DFT results

SrCd (space group Pm-3m), In_Cd center, x_In = 6.25% by DFT-PBEsol => lattice constant a 3.977 Å, mean distance from the doped site to its 8 nearest neighbours 3.448 Å, change in volume per atom -0.140 %
BaAl4 (space group Immm), under -3% of biaxial strain in the (100) plane by DFT-PBE => lattice constant a 4.443 Å, lattice constant b 4.671 Å, lattice constant c 10.99 Å
CoAl6 (space group R-3m), Sn_Al center (site 1 of 3), sublattice concentration 1/24 by DFT (LDA) => lattice constant a 2.825 Å, lattice constant c 45.49 Å, mean distance from the doped site to its 3 nearest neighbours 2.525 Å, change in volume per atom 2.227 %
hexagonal-diamond Ge (space group P63/mmc) by DFT-r2SCAN => lattice constant a 3.997 Å, lattice constant c 6.599 Å, density 5.285 g/cm³, mean distance to the nearest neighbour 2.452 Å, shortest distance between two atoms other than H 2.452 Å [measured: Ge (P63/mmc): a = 3.986, c = 6.577 Å (nanostructure, synchrotron X-ray diffraction); Ge (diamond cubic, Fd-3m): density 5.323 g/cm³ (293 K)]